DFT results

crystal, space group, system, functional, remark, result, experimental value
alpha-Ti, -, +0.5% uniaxial deformation along [1-100], WC, -, mean density of states in a window of roughly ±0.2 eV centred on EF 1.101 states/eV per atom, -
ScH2, Fm-3m, in the TiH2 lattice, DFT (r2SCAN), -, mean density of states in a window of roughly ±0.2 eV centred on EF 0.178 states/eV per atom; ⟨vF⟩ 6.943 10⁵ m/s, -
BaSrCr2O6, Fm-3m, -, vdW-DF2, -, mean density of states in a window of roughly ±0.2 eV centred on EF 0.754 states/eV per atom; maximum local spin moment 1.670 Bohr magnetons, -
Co2NiCu2, R3m, -1.5% biaxial strain in the (0001) plane, revPBE, -, mean density of states in a window of roughly ±0.2 eV centred on EF 0.722 states/eV per atom; spin polarization ratio near the Fermi energy -53.19 %; maximum local spin moment 1.667 Bohr magnetons, -
SrLaFe2O6, P4/mmm, NSP calculation, DFT-PBEsol, -, mean density of states in a window of roughly ±0.2 eV centred on EF 1.417 states/eV per atom, -
HfSnS4, Cmmm, (001)-plane biaxial strain: -1%, DFT-PBE, doubtful, mean density of states in a window of roughly ±0.2 eV centred on EF 0.082 states/eV per atom, -
LaHfPt2, Amm2, -, vdW-DF-C09, -, mean density of states in a window of roughly ±0.2 eV centred on EF 0.635 states/eV per atom; ⟨vF⟩ 4.350 10⁵ m/s, -
PdFe, R-3m, -, DFT-PBE, -, mean density of states in a window of roughly ±0.2 eV centred on EF 0.912 states/eV per atom; ⟨vF⟩ 3.723 10⁵ m/s; spin polarization ratio near the Fermi energy -69.43 %; maximum local spin moment 2.918 Bohr magnetons, "PdFe (CuAuI type, P4/mmm): ordered moment 2.85 μB (for Fe)"
MnAu2, I4/mmm, -, DFT (LDA), -, mean density of states in a window of roughly ±0.2 eV centred on EF 0.359 states/eV per atom; ⟨vF⟩ 7.296 10⁵ m/s; spin polarization ratio near the Fermi energy -8.59 %; maximum local spin moment 3.756 Bohr magnetons, "ordered moment 3.6 μB (powder, for Mn, 0 K, neutron diffraction)"
Hf2MoN3, P-3m1, -, DFT-PBEsol, -, mean density of states in a window of roughly ±0.2 eV centred on EF 0.457 states/eV per atom, -
MgCuO2, P4/nmm, -, DFT-PBE, doubtful, mean density of states in a window of roughly ±0.2 eV centred on EF 0.320 states/eV per atom, -
cubic perovskite CaMoO3, -, -, vdW-DF, -, mean density of states in a window of roughly ±0.2 eV centred on EF 0.394 states/eV per atom, -
WReS4, P-6m2, -, DFT (r2SCAN), -, mean density of states in a window of roughly ±0.2 eV centred on EF 0.360 states/eV per atom; spin polarization ratio near the Fermi energy 83.56 %; maximum local spin moment 0.675 Bohr magnetons, -
CuGaS2, P4/mmm, "[001] axis strained by -2.4%, remaining dimensions unchanged", PBE+D3(BJ), -, mean density of states in a window of roughly ±0.2 eV centred on EF 0.356 states/eV per atom; ⟨vF⟩ 7.109 10⁵ m/s; ΔE vs. the undeformed cell 6.807 meV atom⁻¹; applied uniaxial stress (σ > 0 for tension) -6.210 GPa, -
IrNi3Si4, Pm, +0.75% biaxial strain in the (010) plane, rSCAN, -, mean density of states in a window of roughly ±0.2 eV centred on EF 0.252 states/eV per atom, -
Ni3Fe, Fm-3m, -, DFT (LDA), doubtful, mean density of states in a window of roughly ±0.2 eV centred on EF 1.026 states/eV per atom; spin polarization ratio near the Fermi energy -50.33 %, -